Task: estimate the HSEsol result for RbBaBi in P63/mmc.
Answer: cell volume per atom 40.7 Å3/atom

Q: What does DFT (r2SCAN) give for TaTiV2N4 in Pmm2?
A: The cell volume per atom is 9.4 Å3/atom.

Task: estimate the r2SCAN+D3(BJ) result for TiMo₃S₆Te₂ in P3m1, trigonal.
Answer: cell volume per atom 19.9 Å3/atom

Q: What does DFT (r2SCAN) give for barium orthogermanate in I4/mmm, tetragonal?
A: The cell volume per atom is 14.9 Å3/atom.

Q: What does DFT-PBEsol give for VPd in Pmma?
A: The cell volume per atom is 13.6 Å3/atom.

Q: What does MACE-MPA-0 (machine-learned potential) give for BaMn₂Ge₂ in I4/mmm, tetragonal?
A: The cell volume per atom is 21.2 Å3/atom.

Q: What does DFT-PBEsol give for CoNiAl2 in P4/mmm?
A: The cell volume per atom is 11.5 Å3/atom.

Q: What does r2SCAN+rVV10 give for Fe₂CoGe in P4/mmm, tetragonal?
A: The cell volume per atom is 12.1 Å3/atom.

Task: estimate the r2SCAN+D3(BJ) result for AlBNAs in Amm2, orthorhombic.
Answer: cell volume per atom 16.1 Å3/atom

Q: What does WC give for MgZnGeSeS₃ in P1, triclinic?
A: The cell volume per atom is 21.9 Å3/atom.

Q: What does DFT-PBEsol give for Li₂SnI₄ in C2/m, monoclinic?
A: The cell volume per atom is 34.9 Å3/atom.

Task: estimate the MACE-MPA-0 (machine-learned potential) result for antifluorite potassium oxide.
Answer: cell volume per atom 23.0 Å3/atom
In the lab, it shows a volume of 22.22 Å³/atom (diffraction).

Task: estimate the r2SCAN+SOC result for InAl₃N₂P₂ in P3m1, trigonal.
Answer: cell volume per atom 16.5 Å3/atom

Task: estimate the hybrid DFT (HSE06) result for Sc₄O in Pm-3m, cubic.
Answer: cell volume per atom 19.0 Å3/atom

Task: estimate the MACE-MPA-0+D3(BJ) (machine-learned potential) result for SbGaO3 in Pcca.
Answer: cell volume per atom 13.6 Å3/atom

Task: estimate the DFT-PBEsol result for PbAu2ZnGa in P3m1.
Answer: cell volume per atom 21.3 Å3/atom

Task: estimate the DFT-PBEsol result for Sr₃Al₂S₆ in I4/mmm, tetragonal.
Answer: cell volume per atom 22.7 Å3/atom

Task: estimate the PET-OMAD-S (machine-learned potential) result for ruthenium dinitride in Pnnm, orthorhombic ([001] axis strained uniaxially by +4.5%).
Answer: cell volume per atom 9.0 Å3/atom

Task: estimate the DFT-PBEsol result for Cu₅AuGa₂ in I4/mmm, tetragonal.
Answer: cell volume per atom 12.9 Å3/atom

Task: estimate the HSEsol result for TaNb₅N₆ in P-62m, hexagonal.
Answer: cell volume per atom 10.3 Å3/atom

Q: What does DFT-PBEsol give for Pd₅Sn₇ in I4mm, tetragonal ([100] axis strained uniaxially by -1.5%)?
A: The cell volume per atom is 20.5 Å3/atom.

Q: What does revTPSS give for Zr₂N₂Te in P6₃/mmc, hexagonal (at 10 gigapascals)?
A: The cell volume per atom is 15.6 Å3/atom.

Q: What does PET-OMat-S+D3(BJ) (machine-learned potential) give for CsZnP in P-6m2, hexagonal?
A: The cell volume per atom is 27.9 Å3/atom.

Q: What does DFT-PBEsol give for Ti₂AlSiGe in Imm2, orthorhombic?
A: The cell volume per atom is 15.2 Å3/atom.

Task: estimate the SCAN+rVV10 result for YInSSe in R3m.
Answer: cell volume per atom 27.4 Å3/atom

Q: What does DFT-PBEsol give for AgAsF₄ in P4/mmm, tetragonal?
A: The cell volume per atom is 12.9 Å3/atom.

Task: estimate the DFT (r2SCAN) result for monoclinic gallium oxide.
Answer: cell volume per atom 10.6 Å3/atom
In experiments on it, the volume is 10.44 Å³/atom (273 K, diffraction).

Task: estimate the DFT-PBEsol result for Ca2InGaN2 in P4mm (at 6 GPa).
Answer: cell volume per atom 15.6 Å3/atom

Task: estimate the PBEsol+D3(BJ) result for pyrite-type zinc peroxide.
Answer: cell volume per atom 9.5 Å3/atom

Q: What does SCAN give for potassium azide in P4/mmm, tetragonal?
A: The cell volume per atom is 16.9 Å3/atom.
Experiment gives KN3 (I4/mcm) a volume of 16.62 Å³/atom (diffraction).

Q: What does DFT-PBEsol give for KNa₇Se₄ in P-43m, cubic?
A: The cell volume per atom is 27.3 Å3/atom.

Q: What does DFT (LDA) give for delafossite CuGaO2 in R-3m (-0.5% biaxial strain in the (10-10) plane)?
A: The cell volume per atom is 10.6 Å3/atom.
Measurements on unstrained CuGaO2 (R-3m) find a volume of 11.32 Å³/atom (diffraction).